With r2SCAN+D3(BJ), we obtain for Ruddlesden-Popper Ba2ZrO4 (I4/mmm) (at 3 GPa) a mean atomic volume of 16.4 A^3/atom. Measurements on Ba2ZrO4 (I4/mmm) at ambient pressure find a volume of 17.16 Å³/atom (diffraction). With MACE-MPA-0 (machine-learned potential), we obtain for orthorhombic Ti$_{3}$GaC (No. 63) (remark: without LO-TO splitting) a highest optical phonon frequency at Γ of 481 cm⁻¹. With r2SCAN, we obtain for Mg4STe3 (Cm) (-1% biaxial strain in the (001) plane) a longest S bond length in the first coordination shell of 2.550 Å and a perpendicular strain ε$_{⊥}$ along the (001) normal of 1.163 %. With HSE06, we obtain for orthorhombic ZnSb$_{2}$ (No. 33) a computed smallest valence-to-conduction band gap at the same k-point of 1.329 eV. Calculations on Zr2N (R-3m) with PBEsol yield a mean atomic volume of 15.9 A^3/atom. With HSE06+D3(BJ), we obtain for orthorhombic BiSb$_{3}$Se$_{6}$ (No. 31) a formation energy from the elements of -0.31 eV atom⁻¹. Calculations on orthorhombic LaPd$_{4}$Au (No. 65) (at the lattice parameters of LaPd$_{4}$Cu) with r2SCAN+SOC yield a density of states N(E) averaged over approximately E$_{F}$ ± 0.2 eV of 0.493 states/eV per atom. Calculations on hexagonal ZrAl$_{2}$ (No. 191) with PET-OMAD-S (machine-learned potential) yield a highest Γ-point phonon frequency of the simulation cell of 419.2 cm⁻¹. With r2SCAN, we obtain for hexagonal AuAg$_{5}$ (No. 189) a lattice parameter a of 5.013 Å, a c-axis lattice parameter of 4.783 Å, a ρ$_{calc}$ of 11.74 g/cm3 and a mean NN distance of 2.891 Å. Calculations on trigonal Na$_{2}$ZrF$_{6}$ (No. 162) with RPA@r2SCAN yield a formation energy from the elements of -3.54 eV atom⁻¹. Calculations on Sn2CSi (R3m) with LDA yield a formation energy from the elements of 0.61 eV atom⁻¹. With LDA, we obtain for CaIr2SiGe (I4mm) (+1% biaxial strain in the (100) plane) a mean atomic volume of 17.0 A^3/atom. Calculations on tetragonal PdAuZn (No. 107) with PET-OMAD-S (machine-learned potential) (remark: without LO-TO splitting) yield a highest optical phonon frequency at Γ of 201 cm⁻¹. With MS-PBEl, we obtain for trigonal BaCa$_{2}$P$_{2}$ (No. 164) (ε_[11$\bar{2}$0] = +1.5%, uniaxial) a total energy per atom referenced to zero strain of 1.168 meV/atom and a uniaxial stress σ (positive in tension) of 0.809 GPa. Calculations on MgPt5 (Cmmm) (+0.75% uniaxial strain along [100]) with r2SCAN yield a minimum optical phonon frequency ω$_{min}$ at the Γ point (imaginary modes negative) of 88.15 cm⁻¹. With r2SCAN+rVV10, we obtain for orthorhombic IrNi$_{5}$ (No. 65) ((010) in-plane biaxial strain of -2.25%, no out-of-plane cell relaxation) a net spin moment of 0.76 μB per atom. With r2SCAN+rVV10, we obtain for trigonal HfPbSe$_{3}$Te (No. 156) ((0001) plane strained biaxially by +0.8%) a density of states N(E) averaged over approximately E$_{F}$ ± 0.2 eV of 0.167 states/eV per atom, a total energy per atom referenced to zero strain of 1.143 meV/atom and an average in-plane stress (tensile positive) of 0.838 GPa. Calculations on W4ZnGeC2 (P-6m2) with HSE06 yield a computed bandgap of 0.00 eV. With r2SCAN, we obtain for LiCaAs (P63/mmc) a reciprocal of the direction-averaged inverse hole effective mass of 0.250 m₀. With LDA, we obtain for hexagonal WH (No. 194) ((0001) in-plane biaxial strain of -4.5%, no out-of-plane cell relaxation) a density of states N(E) averaged over approximately E$_{F}$ ± 0.2 eV of 0.325 states/eV per atom, a mean Fermi velocity ⟨v$_{F}$⟩ of 5.275 10⁵ m/s, a total energy per atom referenced to zero strain of 92.60 meV/atom and an average in-plane stress (tensile positive) of -43.06 GPa. With TASK, we obtain for tetragonal YLuV$_{2}$O$_{8}$ (No. 82) a reciprocal of the direction-averaged inverse hole effective mass of 2.328 m₀. Calculations on monoclinic YScIn$_{2}$N$_{4}$ (No. 10) ((001) plane strained biaxially by +1.2%) with PET-OMat-S+D3(BJ) (machine-learned potential) yield a total energy per atom referenced to zero strain of 4.159 meV/atom and an average in-plane stress (tensile positive) of 4.280 GPa. With PBEsol+D3, we obtain for CuBS2 (I-42d) (+1.5% uniaxial strain along [001]) a mean atomic volume of 13.8 A^3/atom. Calculations on 4H-SiC (P63mc) (started as P63mc) with HSE06 yield a computed smallest valence-to-conduction band gap at the same k-point of 4.405 eV. Experimentally, SiC (3C, F-43m) has a smallest direct gap of 6.0 eV (298 K). Calculations on tetragonal MgMoRh$_{2}$ (No. 123) with HISS yield a density of states N(E) averaged over approximately E$_{F}$ ± 0.2 eV of 0.506 states/eV per atom. With PBEsol, we obtain for tetragonal Li$_{2}$CdGeSe$_{4}$ (No. 121) a reciprocal of the direction-averaged inverse hole effective mass of 0.592 m₀. Calculations on Sr2PdZn (R3m) with r2SCAN yield a mean atomic volume of 33.4 A^3/atom. With PBEsol, we obtain for rhombohedral Sc$_{4}$PdNi$_{2}$Cu (No. 166) ((10$\bar{1}$0) plane strained biaxially by +0.5%) a computed bandgap of 0.00 eV. With r2SCAN, we obtain for orthorhombic TaPd$_{2}$ (No. 71) (remark: doubtful: the average over energy may be far from the value at the Fermi level itself, and can even change the other way) a density of states N(E) averaged over approximately E$_{F}$ ± 0.2 eV of 0.557 states/eV per atom. With GFN1-xTB (tight binding), we obtain for BeAg2I4 (I-42m) a mean atomic volume of 35.3 A^3/atom. Calculations on rhombohedral KNS$_{3}$ (No. 160) with PET-MAD-S 1.6 (machine-learned potential) yield a C11 of 34.48 GPa, a C12 of 12.33 GPa, a C13 of -0.06 GPa, a C33 of 12.99 GPa and a C44 of -1.36 GPa. With HSE06, we obtain for tetragonal ZrGaAl$_{2}$ (No. 139) a computed bandgap of 0.00 eV.